DFT results

Mn2SbTe in P-6m2 | DFT (r2SCAN) | formation energy per atom: -0.31 eV/atom
ScLuSi2O7 in C2 | DFT (r2SCAN) | formation energy per atom: -3.46 eV/atom
wurtzite MnTe in P63mc | r²SCAN+rVV10 | formation energy per atom: -0.53 eV/atom [measured: MnTe (P63/mmc): formation enthalpy -111.3 kJ/mol (powder, 298 K, calorimetry)]
PbRhMgSc in F-43m | DFT (r2SCAN) | formation energy per atom: -0.41 eV/atom
CrEu2O4 in I4/mmm | DFT (r2SCAN) | formation energy per atom: -3.02 eV/atom
CaC2-III in C2/m | DFT (r2SCAN) | formation energy per atom: -0.14 eV/atom [measured: CaC2 (C11, I4/mmm): formation enthalpy -59.8 kJ/mol, or -0.207 eV/atom (298 K)]
Li2GeS3 in Cmc21 | r²SCAN+rVV10 | formation energy per atom: -1.03 eV/atom
As4TeSeS3 in P-1 | r²SCAN+D4 | formation energy per atom: -0.10 eV/atom